Computed values

With PET-OMat-S (machine-learned potential), we obtain for Pb₂SSe [No. 160] (remark: doubtful: it relaxed to a cell whose proportions differ from the given one's by over 8%; without LO-TO splitting) a highest zone-center phonon frequency of 199 cm⁻¹. With PET-OMAD-S (machine-learned potential), we obtain for SnSiO₄ [No. 65] (remark: without LO-TO splitting) a highest zone-center phonon frequency of 822 cm⁻¹. With PBE, we obtain for CsCl-type CsAu [No. 221] (uniaxial strain ∥ [110]: +2%) (remark: without LO-TO splitting) a highest zone-center phonon frequency of 49 cm⁻¹. With PET-OMat-S (machine-learned potential), we obtain for Hf₂TiVO₈ [No. 6] (remark: without LO-TO splitting) a highest zone-center phonon frequency of 976 cm⁻¹. Calculations on CdZnO₂ [No. 115] (uniaxial strain ∥ [100]: -1.5%) with PBEsol (remark: without LO-TO splitting) yield a highest zone-center phonon frequency of 503 cm⁻¹. With PET-MAD-S 1.6 (machine-learned potential), we obtain for WMoO6 [P21] (remark: without LO-TO splitting) a highest zone-center phonon frequency of 997 cm⁻¹. Calculations on rock-salt KCl [No. 225] with PBE (remark: without LO-TO splitting) yield a highest zone-center phonon frequency of 129 cm⁻¹. Measurements on it find a highest zone-centre phonon of 145.4 cm⁻¹. Calculations on α-MoB2 [P6/mmm] (-1% biaxial strain in the (0001) plane) with PET-OMAD-S (machine-learned potential) (remark: without LO-TO splitting) yield a highest zone-center phonon frequency of 889 cm⁻¹.